hybrid DFT (HSE06) run on WZnAl2 (I-4m2) finished: near-Fermi-level density of states (DOS, window half-width ≈ 0.2 eV) = 0.084 states/eV per atom
hybrid DFT (HSE06) run on ScInS2 (P63/mmc), +1% biaxial strain in the (10-10) plane finished: computed direct band gap = 2.174 eV, hole effective mass mh* harmonically averaged over directions = 0.300 m_e, E(ε) − E(0) = 1.569 meV atom⁻¹, half-trace of the in-plane stress tensor (compression negative) = 1.095 GPa
DFT (PBEsol) run on SrTaCl7 (#11) (remark: doubtful) finished: average electron effective mass = 1.91 m_e
HSE06+BSE run on Ba2Sc2O5 (#12) finished: binding energy of the first direct exciton = 0.809 eV, optical gap (lowest bright exciton) = 4.799 eV, refractive index n at 589 nm with electron-hole interaction = 2.022
PET-OMat-S (machine-learned potential) run on Ti4WMn5 (#123) finished: volume per atom = 13.3 Å³/atom
SevenNet-0 (machine-learned potential) run on ordered Hf0.5Zr0.5O2 (#88) finished: formation energy = -3.44 eV per atom
DFT (PBEsol) run on Ga2Zr6SO (#225) finished: volume per atom = 18.9 Å³/atom
DFT (PBEsol) run on BaYbFe4O7 (I-4) finished: formation energy = -1.80 eV per atom
hybrid DFT (HSE06) run on BaPb2 (#62) finished: volume per atom = 38.7 Å³/atom
r2SCAN+D3(BJ) run on C2I4O2Pt2 (#15) (remark: doubtful) finished: hole effective mass mh* harmonically averaged over directions = 1.900 m_e
hybrid DFT (HSE06) run on Heusler TiCu2Al, (111) in-plane biaxial strain of +2.4%, no out-of-plane cell relaxation finished: near-Fermi-level density of states (DOS, window half-width ≈ 0.2 eV) = 0.327 states/eV per atom, ⟨vF⟩ = 6.810 10⁵ m/s
r2SCAN+D3(BJ) run on C2H3InClN (P21/m), at 0.5 GPa finished: hole effective mass mh* harmonically averaged over directions = 0.166 m_e
rev-vdW-DF2 run on Ta2WSnS8 (#8), P = 1 GPa finished: volume per atom = 19.5 Å³/atom
HSE12s run on MoOs3 (#59), +0.75% isotropic strain within the (100) plane finished: computed energy gap = 0.00 eV
DFT (PBEsol) run on Rh5Ni2 (#139), P = 6 GPa finished: unit-cell parameter a = 2.642 Å, cell parameter along the c axis = 24.84 Å, density ρ = 12.11 g/cm^3, mean nearest-neighbor separation = 2.539 Å, shortest Rh–neighbor distance in the first coordination shell = 2.522 Å, d_max from Rh to its first coordination shell = 2.657 Å
TPSS run on cubic perovskite BaFeO3, uniaxial ε_[001] = +2.4%, ε⊥ = 0 finished: magnetic moment = 0.72 μB/atom; vs experimental value: unstrained BaFeO3 (cubic perovskite, Pm-3m): saturation moment per atom = 0.7 μB (powder, in a saturating field, magnetisation)